## BaCl2, slab cut parallel to the (10-10) plane, roughly 14 Å in thickness, outermost Cl sites occupied by I
DFT (PBEsol) results
electron affinity: 2.91 eV

## BaZnAsF (P4/nmm), (100) surface, 4.2 Å film
HSE06@PBE results
electron affinity: 2.61 eV

## B1 PbTe, (110)-oriented surface, 9.3 Å thick layer
r2SCAN meta-GGA results
electron affinity: 3.78 eV
experimental value: PbTe (Fm-3m): electron affinity 4.6 eV (photoemission)

## Ge3Bi3Sb2AsSe12, 2D sheet
r2SCAN meta-GGA results
remark: doubtful
electron affinity: 4.72 eV

## Sb4S3Te3 (Cm), 2D sheet, 3-layer
revPBE+D3 results
remark: doubtful
electron affinity: 5.42 eV

## MgZnF4 (P-421m), (100) surface, 7.1 Å film
HSE06@PBE results
electron affinity: 3.91 eV

## NaSbTe2 (P3m1), (11-20)-oriented surface, 10.4 Å thick layer
HSE06@PBE results
remark: doubtful: the cells may differ in a second way, such as a distortion that only some of them made, so their differences needn't come from the stated change
electron affinity: 4.16 eV

## SiO2, slab cut parallel to the (001) plane, roughly 9 Å in thickness, outermost O sites occupied by Se
HSE06@PBE results
electron affinity: 3.66 eV

## Ga3AlAs3Sb (Cm), (010)-oriented surface, 10.2 Å thick layer
DFT (PBEsol) results
electron affinity: 4.34 eV

## MgCdCl4 (C2/m), 2D sheet, 1 ML
PBEsol+D3 results
electron affinity: 3.55 eV

## InP, (110)-oriented surface, 16.6 Å thick layer
DFT-LDA results
electron affinity: 4.49 eV
experimental value: electron affinity 4.4 eV ((110) face, derived from the photoelectric threshold)

## MgO, (110)-oriented surface, 9.0 Å thick layer
DFT (PBE) results
electron affinity: 2.65 eV
experimental value: MgO (rocksalt, Fm-3m): electron affinity 0.85 eV (300 K)

## SnSi3 (Pmn2_1), (100)-oriented surface, 4.0 Å film with H-terminated surfaces
BLYP results
electron affinity: 2.73 eV

## Ge2SSe (Pmc21), sheet, 2 layers
optB88-vdW results
remark: doubtful
electron affinity: 3.62 eV

## AlB2N3 (I-4m2), (100)-oriented surface, 6.8 Å thick layer
DFT (PBEsol) results
electron affinity: 4.01 eV

## α-As2Se3, 2D sheet, 3-layer
RPBE+D3 results
electron affinity: 3.69 eV

## B2NP (R3m), (11-20)-oriented surface, 8.7 Å thick layer
DFT-LDA results
electron affinity: 4.90 eV

## InGa5As6 (Cm), (010)-oriented surface, 6.1 Å thick layer
DFT-LDA results
electron affinity: 4.89 eV

## corundum-type In2O3, (0001)-oriented surface, 12.1 Å thick layer
PBEsol+D3(BJ) results
electron affinity: 5.09 eV
experimental value: In2O3 (Ia-3): electron affinity 4.5 eV

## RuGeS (Pmn2_1), (100)-oriented surface, 5.9 Å thick layer
DFT (PBE) results
electron affinity: 4.48 eV

## Li2HOI (Pnma), (001) surface, 9.7 Å film
PW91 results
electron affinity: 2.02 eV

## MgSiO3 (C2/m), (100)-oriented surface, 6.2 Å thick layer
vdW-DF results
electron affinity: 2.77 eV

## SrCaPBr (P4/mmm), (110)-oriented surface, 12.3 Å thick layer
DFT (PBE) results
electron affinity: 2.15 eV

## WSSe (R3m), 2D sheet, 2-layer
r2SCAN meta-GGA results
remark: doubtful
electron affinity: 3.32 eV

## GeSi5 (P3m1), (11-20)-oriented surface, 7.8 Å film with H-terminated surfaces
WC results
electron affinity: 3.57 eV

## InAlN2 (I-42d), (110) surface, 8.3 Å film
DFT (PBEsol) results
electron affinity: 4.38 eV

## SnO2 (P3_121), (0001)-oriented surface, 6.3 Å thick layer
DFT (PBE) results
electron affinity: 6.27 eV
experimental value: SnO2 (P42/mnm): electron affinity 4.8 eV

## ZrSiC2 (P6_3mc), (11-20)-oriented surface, 6.7 Å thick layer
DFT (PBE) results
electron affinity: 2.71 eV

## 3R-AgAlO2, (11-20)-oriented surface, 4.4 Å thick layer
DFT (PBEsol) results
electron affinity: 4.06 eV

## GaAlP2 (P3m1), (11-20) surface, 5.8 Å film
r2SCAN meta-GGA results
electron affinity: 4.47 eV

## LuF3 (P-3m1), (11-20)-oriented surface, 3.9 Å thick layer
DFT (PBE) results
electron affinity: 2.20 eV

## W3MoS8 (Cm), 2D sheet, 2-layer
DFT-LDA results
remark: doubtful
electron affinity: 4.25 eV